Simulation summary

[PBE+U] Na₂CuVF₆ [No. 14]: volume per atom = 15.3 Å3/atom
[DFT-r2SCAN] AlPN₂ [No. 51]: near-Fermi-level density of states (DOS, window half-width ≈ 0.2 eV) = 0.229 states/eV per atom
[DFT-PBEsol] Ga₂PSb [No. 160] (remark: without LO-TO splitting): highest Γ-point phonon frequency = 342 1/cm
[DFT-PBE] W₄AlC₃ [No. 194]: near-Fermi-level density of states (DOS, window half-width ≈ 0.4 eV) = 0.559 states/eV per atom
[DFT-PBE] NaLiSi₂ [No. 44], under 3 GPa: volume per atom = 22.5 Å3/atom
[PBE+D3(BJ)] PbOS [No. 129]: near-Fermi-level density of states (DOS, window half-width ≈ 0.2 eV) = 0.722 states/eV per atom
[r2SCAN+rVV10] Ni₂OSBr₂ [No. 25], under 4.5 GPa: near-Fermi-level density of states (DOS, window half-width ≈ 0.2 eV) = 0.356 states/eV per atom, spin polarization P close to the Fermi level = 75.25 %, largest local magnetic moment (spin contribution) = 0.953 μ_B
[AM05] Ge₃Si₃N₈ [No. 146], +4.5% [0001]/[112̄0] shear strain (remark: doubtful): harmonic average of the effective mass of holes over crystal directions = 1.221 mₑ
[PET-OMat-S (machine-learned potential)] ReSb₄ [No. 2], (100)-plane biaxial strain: -1%: volume per atom = 26.7 Å3/atom
[DFT-PBEsol] VCl₃, isolated sheet, +1.5% in-plane biaxial strain: near-Fermi-level density of states (DOS, window half-width ≈ 0.2 eV) = 1.024 states/eV per atom, spin polarization P close to the Fermi level = 100 %, largest local magnetic moment (spin contribution) = 1.791 μ_B, strain-induced change in total energy = 1.034 meV atom⁻¹, average in-plane stress σ2D (+ tensile, − compressive) = 0.390 N/m
[r2SCAN+rVV10] Sn4SSe7 [Pm], on the lattice of W4SSe7: calculated band-gap energy = 0.00 eV
[PET-MAD-S 1.6 (machine-learned potential)] ScAl₃N₄ [No. 221], +1% uniaxial deformation along [110]: strain-induced change in total energy = 1.367 meV atom⁻¹, stress along the uniaxial loading direction (positive for tension) = 4.770 GPa
[DFT-PBE] Na₂TaNbO₆ [No. 146]: formation energy = -2.65 eV atom⁻¹
[DFT-r2SCAN] Nb [No. 229]: near-Fermi-level density of states (DOS, window half-width ≈ 0.2 eV) = 1.454 states/eV per atom, avg. Fermi velocity vF = 5.852 10⁵ m/s
[rigid-ion Morse (force field)] TiO₂-II, -1.5% uniaxial deformation along [001]: min. optical phonon freq. at Γ (imag. as negative) = 216.9 1/cm
[GFN1-xTB (tight binding)] AlB5P6 [P-62m], at 6 GPa: near-Fermi-level density of states (DOS, window half-width ≈ 0.4 eV) = 0.095 states/eV per atom
[DFT-PBEsol] TiFe6Ge6 [P6/mmm]: net magnetization = 0.81 μB/atom
[DFT (LDA)] HfCl₄ [No. 13], (001)-plane biaxial strain: -1.5%: volume per atom = 24.1 Å3/atom [measured: unstrained HfCl4 (P2/c): volume = 27.35 Å³/atom (diffraction)]
[DFT-r2SCAN] Cu₁₅Al₄ [No. 123], (001)-plane biaxial strain: +1.5%: volume per atom = 12.4 Å3/atom
[DFT-PBEsol] ReTeSe, isolated sheet: E_vac − EF = 4.12 eV
[HSE06@PBE] WMo₃S₇Te [No. 156], (0001)-plane biaxial strain: +1%: calculated Eg^dir = 1.641 eV
[SevenNet-0+D3(BJ) (machine-learned potential)] In₄GaAl₂P₇ [No. 160], -1.5% uniaxial deformation along [112̄0]: strain-induced change in total energy = 1.241 meV atom⁻¹, stress along the uniaxial loading direction (positive for tension) = -1.135 GPa
[DFT-PBEsol] HgGeO3 [R32], -1% biaxial strain in the (0001) plane: strain perpendicular to the (0001) plane = 0.855 %
[DFT-PBEsol] In₂Ga₈As₅Sb₅ [No. 8], (001)-plane biaxial strain: -2%: volume per atom = 26.0 Å3/atom